Computed values

CAM-B3LYP gives ThCaLi2Te4 (P2/m) a calculated smallest direct gap of 4.332 eV, a shear modulus (Hill average) of 13.83 GPa, a Young's modulus (Hill average) of 35.87 GPa, a Poisson's ratio (Hill average) of 0.297, a longitudinal speed of sound in a polycrystal of 3.001 km/s and a transverse speed of sound in a polycrystal of 1.612 km/s.
As measured, PbBr2 (Pnma) has a band gap of 4.1 eV (8 K, two-photon excitation spectroscopy). HSE predicts that orthorhombic lead bromide has a calculated smallest direct gap of 4.189 eV.
r²SCAN0 gives SrB2PtO6 (R-3) (+3% biaxial strain in the (11-20) plane) a calculated smallest direct gap of 5.097 eV.
r²SCAN+D3(BJ)-ATM predicts that yttrium pentaphosphide (P21/m) has a calculated smallest direct gap of 0.966 eV.
HSE gives Zn2BeCdS4 (P3m1) a calculated smallest direct gap of 2.935 eV.
r²SCANh gives ordered Ba0.5Sr0.5AgTeF (P4mm) a calculated smallest direct gap of 2.456 eV.
GGA-PBEsol gives Al3BN4 (P-43m) (at 1.5 GPa) a calculated smallest direct gap of 3.252 eV.
HSE12s gives SnGe4Si (Imm2) (at 3 GPa) a calculated smallest direct gap of 0.689 eV.
HSE predicts that BaLi2Se2 (P-3m1) (on the lattice of Li2SrSe2) has a calculated smallest direct gap of 3.726 eV.
HSE gives YLi2NaSb2 (P-3m1) a calculated smallest direct gap of 1.302 eV.
GW (G0W0 from r²SCAN) predicts that Ti4Ni4In2BiSb (I-4) (-0.5% biaxial strain in the (001) plane) has a calculated smallest direct gap of 0.772 eV.
HSE predicts that PdTeO3 (P21/m) (+0.5% biaxial strain in the (001) plane) has a calculated smallest direct gap of 2.511 eV.
Experiment gives unstrained SiC (cubic, F-43m) a smallest direct gap of 6.0 eV (300 K). DD-RSH-CAM gives 2H-silicon carbide (-3% uniaxial strain along [0001]) a calculated smallest direct gap of 5.072 eV.
HISS predicts that ordered NaSn0.5Ge0.5Br3 (R3) (remark: doubtful: the cell's symmetry or starting geometry may have kept it from a lower structure) has a calculated smallest direct gap of 2.479 eV.
In experiments on BiNbO4 (P-1), the band gap is 3.36 eV (powder, diffuse reflectance). HSE predicts that bismuth niobate (Cmc21) has a calculated smallest direct gap of 3.981 eV.
When unstrained SnBr2 (Pnma) is measured, the band gap is 3.5 eV (single crystal, 300 K, optical absorption). HSE predicts that tin(II) bromide (C2/m) (+1.5% uniaxial strain along [100], other dimensions held) has a calculated smallest direct gap of 2.774 eV.